Computed values

Q: What does HSEsol give for ZrNiAl-type ScRuSi?
A: The calculated band gap is 0.00 eV.
In experiments on ScRuSi (Pnma), the band gap is 0 eV (a metal, no gap).

Q: What does BLYP give for LaHfTaO₆ [P4₂nm]?
A: The calculated band gap is 3.38 eV.

Q: What does DFT-PBEsol give for Ba2GeSiN4 [I-4]?
A: The calculated band gap is 2.36 eV.

Task: estimate the B1WC result for HfGeO₄ [I4₁/amd] (at the lattice parameters of HfSiO₄).
Answer: calculated band gap 6.66 eV

Task: estimate the DFT-HSE06 result for RuPt₂AgAl₂ [P4̄m2].
Answer: calculated band gap 0.00 eV

Q: What does HISS give for In₅P₂As₂Sb [R3m]?
A: The calculated band gap is 0.31 eV.

Task: estimate the SOGGA11 result for Ga2AlSbAs2 [Cm].
Answer: calculated band gap 0.57 eV

Task: estimate the r²SCAN0 result for Cd₂Hg₂ZnSe₅ [R3m] ((101̄0) in-plane biaxial strain of +1.2%).
Answer: calculated band gap 1.36 eV

Task: estimate the B1WC result for Al2B3N5 [Imm2] (-1% biaxial strain in the (001) plane).
Answer: calculated band gap 4.25 eV

Q: What does RS-DDH+SOC give for Pb₂Sn₂HgS₅ [Cm] ((010) in-plane biaxial strain of +1.5%)?
A: The calculated band gap is 0.82 eV.

Q: What does r²SCAN+rVV10 give for CrGe₂ [P6₂22]?
A: The calculated band gap is 0.40 eV.

Task: estimate the DFT-HSE06 result for LiAgAt₂ [P3m1].
Answer: calculated band gap 2.29 eV

Task: estimate the TASK result for InS [R3̄m] ((0001) in-plane biaxial strain of -1%).
Answer: calculated band gap 2.10 eV
In the lab, unstrained InS (orthorhombic, Pnnm) shows a band gap of 2.11 eV (single crystal, 10 K, optical absorption).

Task: estimate the DSH result for Cu₂Bi₂O₂SSe [P4mm] (uniaxial strain ∥ [001]: +2.4%).
Answer: calculated band gap 1.50 eV
Experimentally, unstrained BiCuOS0.5Se0.5 (alloy, P4/nmm) has a band gap of 0.89 eV (infrared diffuse reflectance).

Task: estimate the HSE06+D3(BJ) result for Sn2PtS4Se2 [P3m1] (on the lattice of Ti2PtS4Se2).
Answer: calculated band gap 0.90 eV

Q: What does DFT-PBEsol give for LaSc₂NC₂ [P3̄m1] (at the lattice parameters of LaSc₂NO₂)?
A: The calculated band gap is 0.00 eV.

Q: What does DFT-HSE06 give for A15 W ((110) in-plane biaxial strain of -1.2%)?
A: The calculated band gap is 0.00 eV.
Measurements on unstrained W (β, Pm-3n) find a band gap of 0 eV (a metal, no gap).

Task: estimate the DFT-HSE06 result for SiO2 [C2221] (at 2 GPa).
Answer: calculated band gap 7.65 eV
In the lab, SiO2 (α-quartz, P3121) at ambient pressure shows a band gap of 8.9 eV.

Q: What does r²SCAN+D3(BJ) give for ZrTiSnS6 [P3m1]?
A: The calculated band gap is 0.70 eV.

Task: estimate the HISS result for Nb₃W₂Al [P4/mmm].
Answer: calculated band gap 0.00 eV

Q: What does HSE03 give for Pb₂SiGe₂C [P3m1]?
A: The calculated band gap is 0.00 eV.

Task: estimate the DFT-PBEsol result for palmierite-type Sr₃V₂O₈.
Answer: calculated band gap 3.66 eV
Experimentally, it has an optical gap of 3.75 eV (powder, diffuse reflectance edge).

Q: What does DD-RSH-CAM give for ZrSnPtS6 [P3m1]?
A: The calculated band gap is 1.38 eV.

Task: estimate the DFT-HSE06 result for RbGeAs [P3m1].
Answer: calculated band gap 0.48 eV

Task: estimate the DFT-HSE06 result for Sr₃LaFe₄C₄ [I4mm] (at the lattice parameters of Ca₃LaFe₄C₄).
Answer: calculated band gap 0.00 eV

Task: estimate the DFT-HSE06 result for GdGa₃O₆ [C2/m].
Answer: calculated band gap 4.39 eV

Task: estimate the DFT-r2SCAN result for NbWCr₂ [Fm3̄m].
Answer: calculated band gap 0.00 eV

Q: What does HSE12 give for CrB-type YSi [Cmcm]?
A: The calculated band gap is 0.00 eV.
When it is measured, the band gap is 0 eV (metallic, no gap).

Q: What does r²SCAN0 give for Rb₂PdSSe [Imm2]?
A: The calculated band gap is 2.95 eV.

Q: What does M06-SX give for B1 MgTe (+4.5% biaxial (111) strain at constant perpendicular cell length)?
A: The calculated band gap is 0.97 eV.
Measurements on unstrained MgTe (phase not stated) find a band gap of 3.49 eV.

Q: What does PBEsol+D3 give for Li₂CdGeSe₄ [I4̄2m]?
A: The calculated band gap is 1.12 eV.
Experiment gives Li2CdGeSe4 (Pna21) a band gap of 2.5 eV (powder, diffuse reflectance).

Task: estimate the DFT-HSE06 result for Zr₂Nb₂CN [P2/m] (at the lattice parameters of Zr₂Mo₂CN).
Answer: calculated band gap 0.00 eV